magnesium gallium oxide [Imma], interstitial hydrogen by r²SCAN, against HSE06's band edges -> defect's donor level, below the conduction-band bottom 0.33 eV, defect's deepest level, from the nearer band edge 0.33 eV, defect's acceptor level, above the valence-band top 4.27 eV, formation energy of interstitial H⁺ at the valence-band top, from H2 gas -2.16 eV
Pr4O5 [I4/m] by r2SCAN -> density 6.72 g/cm³, energy above competing phases 191 meV/atom, states at Fermi level 0.30 per eV per atom
BaCaSiO4 [Pnma] by HSE06 -> calculated least direct gap 5.54 eV, calculated band gap with spin-orbit coupling 5.49 eV, density 3.93 g/cm³, energy above competing phases 9 meV/atom
Y3RhSb3 [P3m1] by r2SCAN -> density 6.39 g/cm³, energy above competing phases 43 meV/atom, cohesive energy 4.87 eV/atom, states at Fermi level 0.34 per eV per atom
(100)-oriented In4Se5S surface [C2/m] by r²SCAN+rVV10 -> surface energy 0.3 J/m²
(0001)-oriented Hf4Au3AlN2 surface [P-3m1] by r2SCAN (remark: on (0001), with the saddle 0.39 eV below the gas) -> barrier to splitting gaseous H2O in r2SCAN 0.00 eV
hafnium germanate [I41md] by r²SCAN, of the electrons alone, at long wavelengths -> refractive index 2.092, birefringence 0.096
CuMg12Ni4ScO18 [P4/nmm] by r²SCAN+U -> largest atomic moment 1.68 μB, magnetisation 0.00 T, lead of parallel spins over the best other order -40 meV per magnetic atom
Ni11Fe2O14 [Pmma], (001) surface by r2SCAN -> surface energy 0.8 J/m²
Zr2InC MAX phase [P63/mmc], (10-10) surface by PBEsol -> work function 3.8 eV
zirconium [P6/mmm], non-spin-polarized by r2SCAN -> volume 23 Å³ per atom; vs experiment: Zr (Im-3m): volume 23.72 Å³/atom (diffraction)
Na2MgGeO4 [Pc], (010) surface by RPBE -> adsorption energy of H by RPBE 0.76 eV
L12 ZrRh3 [Pm-3m], (221) surface by r2SCAN -> surface energy 2.4 J/m²
(111)-oriented Zr3Sn surface [Pm-3m] by r2SCAN -> work function 4.1 eV
MgZn3O4 [P-43m] by DD-r²SCANH with spin-orbit coupling -> calculated band gap 4.2 eV; vs experiment: MgZn3O4 (alloy, P63mc): band gap 3.83 eV (film, optical absorption)
(11-20)-oriented Zr2W3Os surface [R-3m] by r2SCAN -> surface energy 3.0 J/m²